compound & space group & functional & ΔE$_f$ [eV atom⁻¹] & expt. \\
\hline
K$_2$TlAsS$_3$ & P2$_1$3 & r²SCAN+rVV10 & -0.89 & - \\
Y$_2$SnSe & R$\bar{3}$m & DFT (r2SCAN) & -1.45 & - \\
La$_2$YbY$_2$ & R$\bar{3}$m & DFT (r2SCAN) & 0.04 & - \\
BiI$_3$ (bismuth triiodide) & C2/m & r²SCAN+D4 & -0.49 & BiI3 (R-3): formation enthalpy -0.3902 eV/atom (298 K) \\
Mo$_2$BC (molybdenum borocarbide) & Cmcm & DFT (r2SCAN) & -0.28 & - \\
(NO$_2$)BF$_4$ & I$\bar{4}$ & optB86b-vdW & -1.77 & - \\
NiAs-type BaO & P63/mmc & hybrid DFT (HSE06) & -2.53 & BaO (Fm-3m): formation enthalpy -553.5 kJ/mol \\
SrCdZnO$_3$ & Cc & DFT-PBEsol & -1.75 & - \\
Gd$_2$UO$_6$ & Immm & DFT (r2SCAN) & -3.67 & - \\
Ca$_3$Au$_5$ & P$\bar{6}$2m & DFT-PBE & -0.76 & - \\
PrAgSn & P6$_3$mc & DFT (r2SCAN) & -0.69 & - \\
Er2MgCdGa6 & Imm2 & DFT (r2SCAN) & -0.43 & - \\
DyCuOSe & P4/nmm & DFT (r2SCAN) & -2.21 & - \\
BaHg3Pb3 & R3m & DFT (r2SCAN) & -0.27 & - \\
CoSb2O6 & P-31m & r²SCAN+U & -1.55 & - \\
ZrTiO$_4$ (zirconium titanate) & Pc & DFT (r2SCAN) & -3.53 & ZrTiO4 (alloy, Pbcn): formation enthalpy -2024 kJ/mol (298 K, oxide-melt solution calorimetry) \\
LiPdBe$_2$ & Fm$\bar{3}$m & DFT (r2SCAN) & -0.27 & - \\
Ca2Sc2Pb2O & I4/mmm & DFT (LDA) & -1.49 & - \\
MgPdZn & Pnma & DFT (r2SCAN) & -0.50 & - \\
Al4O2(BO4)(BO3) & Cmc21 & DFT (r2SCAN) & -3.07 & Al4O2(BO4)(BO3) (phase not stated): formation enthalpy -1121.1 kcal/mol, or -3.241 eV/atom (298 K) \\
post-perovskite alumina & - & hybrid DFT (HSE06) & -2.86 & Al2O3 (phase not stated): formation enthalpy -399 kcal/mol, or -3.46 eV/atom \\
Dy$_3$AgSiSe$_7$ & P6$_3$ & r²SCAN+rVV10 & -1.52 & - \\
NaC$_4$N$_3$ (sodium tricyanomethanide) & R$\bar{3}$c & DFT (r2SCAN) & 0.14 & - \\
TlTaTe2 & P-6m2 & DFT (r2SCAN) & -0.32 & - \\